DFT results

Li3PO4 (lithium orthophosphate) in Pnma by HSE06 → theoretical smallest direct gap 7.894 eV [experiment: optical gap 8.16 eV (single crystal, 293 K, optical absorption edge at K = 100 cm-1)]
TiSiO4 (titanium orthosilicate) in I-4m2 by r2SCAN → theoretical smallest direct gap 2.829 eV
C13H17I2N5O2Pt in P-1 by rVV10 → theoretical smallest direct gap 1.811 eV
Si (elemental silicon) in P42/mnm by SCC-DFTB (tight binding) → theoretical smallest direct gap 2.516 eV [experiment: Si (diamond, Fd-3m): smallest direct gap 3.4 eV (approximate)]
C2H10N2O5 in P21212, at 4 gigapascals by LDA → theoretical smallest direct gap 3.169 eV
Pb2AlNbO6 in Fm-3m by r2SCANh → theoretical smallest direct gap 4.062 eV
Cd3GeS3Te in Amm2, using the Cd3SnS3Te cell parameters by r2SCAN → theoretical smallest direct gap 0.653 eV
Rb2NiH4 in I4/mmm by HSE06 → theoretical smallest direct gap 3.019 eV